DFT results

compound, symmetry, method, result, measured
Sc2Ni2Sn, "Cmmm, orthorhombic", r2SCAN, density 6.25 g/cc; energy above the convex hull of competing phases 20 meV per atom; cohesive energy per atom 4.71 eV per atom; DOS at E_F 0.60 per eV per atom, -
Pm2RuGa3, "P63/mmc, hexagonal", r2SCAN, modulus of rigidity (G) 57 GPa; Young modulus 144 GPa, -
Sc2NbNi9, P63/mmc, r2SCAN, mean atomic volume 12 Å3/atom, -
CuCrO2, P63/mmc, DFT (r2SCAN), r²SCAN bandgap before the G₀W₀ correction 2.05 eV, -
Ag2BeSnTe4, "I-42m, tetragonal", r2SCAN, K_0 46 GPa, -
Sr2HCl2F, "P4/nmm, tetragonal", AFQMC on cohesion (with the RPA's size correction), auxiliary-field QMC cohesive energy E_coh 4.246 eV per atom; correlation share of E_coh 23 %, -
SrMo6S8, "R-3, rhombohedral", r2SCAN, mean atomic volume 19 Å3/atom, volume 18.84 Å³/atom (diffraction)
YInTe3, Cmc21, r2SCAN+rVV10, modulus of rigidity (G) 12 GPa; Young modulus 31 GPa, -
Sb3O4F, "P21/c, monoclinic", r2SCAN, mean atomic volume 17 Å3/atom, -
ZrNiZn4, "Pmma, orthorhombic", r2SCAN, K_0 123 GPa, -
Fe3NiSi(1 1 1) surface, "P213, cubic", r2SCAN, surface formation energy 2.2 J/m^2, -
ordered Hf0.25Zr0.75O2, "I-42m, tetragonal", the RPA on formation and cohesion (on r2SCAN's orbitals), RPA cohesive energy 7.33 eV per atom, -